Simulation summary

compound	symmetry	case	functional	remark	result	experiment
Y2RhSi2	-	(100) film, about 13 Å thick (on the ordered crystal's own axes), with La for the outermost Y	AM05	-	calculated bandgap 0.0 eV	-
CsFeF4	P4/nmm	-	revPBE0	not the ground state	calculated largest energy gap near the Fermi level 4.523 eV; calculated E_LUMO − E_HOMO 4.523 eV; highest spin magnetic moment among all atomic sites 4.382 μB	-
Sc3Pd2AlGa3	P-6, No. 174	-	r2SCAN	-	DOS near EF (about ±0.4 eV) 0.372 states/eV per atom	-
La4CoSnBi	P2_1/m, No. 11	neutral Co antisite on the Sn site, supercell size: 28 atoms	r2SCAN	-	DOS near EF (about ±0.4 eV) 0.620 states/eV per atom	-
InAlAsSb	P3m1, No. 156	(11-20) surface plane, slab thickness = 4.3 Å	r2SCAN	-	electron affinity 3.6 eV	-
NbCu2	-	slab model of the (110) surface, ~10 Å thick ({100} of the parent cubic lattice), outermost Cu replaced by Ag	HSE06	-	electron work function 4.5 eV	-
InSnBr3	R-3	(10-10) surface, 4.5 Å film	HSE12s	-	VBM depth below vacuum 6.2 eV	-
Mo2SSe2Te	P3m1	-	LDA	-	calculated largest energy gap near the Fermi level 0.492 eV; calculated E_LUMO − E_HOMO 0.492 eV	-
AuCoS2	P2/c, No. 13	-	HSEsol	-	calculated direct gap Eg,dir 0.730 eV	-
CrIr	P4/mmm, No. 123	(101) surface plane, slab thickness = 6.4 Å	vdW-DF	doubtful	DOS near EF (about ±0.2 eV) 1.162 states/eV per atom; DOS spin polarization near EF -7.90 %; highest spin magnetic moment among all atomic sites 1.762 μB	-
V3Ga2	P4/mbm	-	PBEsol	-	lowest zone-center optical phonon frequency (negative if imaginary) 95.25 cm-1	-
Sb3AsTe3	C2/m, No. 12	neutral Te antisite on the Sb site (site 3 of 3), supercell size: 42 atoms	rVV10	-	DOS near EF (about ±0.4 eV) 0.311 states/eV per atom	-
WCo2Al	P4/mmm, No. 123	-	r2SCAN	-	lattice parameter a 2.705 Å; length of lattice vector c 6.560 Å	-
HgTl	Pm-3m, No. 221	-	SG4	-	cell volume per atom 26 Å³/atom	volume 25.64 Å³/atom (diffraction)
Y3Sc4N7	I4mm, No. 107	-	PBEsol	-	elastic stiffness coefficient c33 379.2 GPa; elastic stiffness coefficient c44 141.6 GPa; VRH Poisson's ratio 0.198	-
CoPS	Pmn2_1, No. 31	(100) surface plane, slab thickness = 13.4 Å	MACE-MPA-0 (machine-learned potential)	-	γ_surf 1.2 J/m^2	-
SrHfO3	R-3c, No. 167	Nb-on-Hf substitution, 1 in every 6 substituted	HSE06	-	calculated largest energy gap near the Fermi level 3.305 eV; calculated E_LUMO − E_HOMO 1.168 eV; net spin magnetic moment per cell 1 μB; highest spin magnetic moment among all atomic sites 0.537 μB	undoped SrHfO3 (cubic perovskite, Pm-3m): band gap 6.1 eV
PbClI	P4/nmm, No. 129	(100) surface plane, slab thickness = 9.5 Å	PBEsol	-	electron affinity 3.9 eV	-
Lu6IrO12	R-3, No. 148	-	r2SCAN	-	elastic stiffness coefficient c33 277.9 GPa; elastic stiffness coefficient c44 84.23 GPa; highest spin magnetic moment among all atomic sites 1.380 μB; VRH Poisson's ratio 0.304; longitudinal acoustic velocity (polycrystalline average) 5.173 km/s; aggregate shear-wave velocity VS 2.743 km/s	-
U3O8	P-31m, No. 162	-	vdW-DF-cx+U+SOC	doubtful	DOS near EF (about ±0.4 eV) 0.307 states/eV per atom	-
HfVO4	Pmc2_1, No. 26	-	r2SCAN	-	net magnetic moment μ 0.2 Bohr magnetons per atom	-
Fe2Pt2Ni5	-	slab model of the (100) surface, around 12 Å in thickness, indices relative to the ordered structure's axes	HSE06	-	DOS near EF (about ±0.2 eV) 0.360 states/eV per atom; DOS spin polarization near EF -34.67 %; highest spin magnetic moment among all atomic sites 3.322 μB	-
VPtSe4	-	P-on-Se substitution (site 3 of 4) in a sheet, 12.5% P substitution	HSEsol	-	calculated largest energy gap near the Fermi level 0.698 eV; calculated E_LUMO − E_HOMO 0.698 eV; net spin magnetic moment per cell 1 μB; highest spin magnetic moment among all atomic sites 0.918 μB	-
ScPo	P63/mmc	-	PBEsol	doubtful	average band velocity magnitude at EF 2.899 10⁵ m/s	-
Sc3PdCu8	P3m1, No. 156	-	HISS	-	DOS near EF (about ±0.4 eV) 0.441 states/eV per atom	-
Al3As2Sb	P6_3mc, No. 186	-	MACE-MPA-0+D3(BJ) (machine-learned potential)	without LO-TO splitting	highest phonon wavenumber at q = 0 (without LO–TO splitting) 364 cm-1	-
NaCd4P3	R-3m, No. 166	(11-20) surface plane, slab thickness = 10.8 Å	PBEsol	-	electron work function 4.6 eV	-
Ag3PTe2S2	Pc, No. 7	-	HSE06	-	calculated bandgap 1.7 eV	-
PtNi3	R-3m, No. 166	(10-10) surface plane, slab thickness = 6.8 Å	PBEsol	-	net magnetic moment μ 0.6 Bohr magnetons per atom	-
Sc3Au2Zn4	C2/m	-	LDA (VWN)	-	DOS near EF (about ±0.4 eV) 0.657 states/eV per atom	-
KAuCdS2	P2/c, No. 13	(010) surface plane, slab thickness = 21.4 Å	HISS	-	VBM depth below vacuum 5.7 eV	-
MgY2Cu2	P4/mbm	(100) surface, 7.6 Å film	SCAN+rVV10	-	electron work function 3.4 eV	-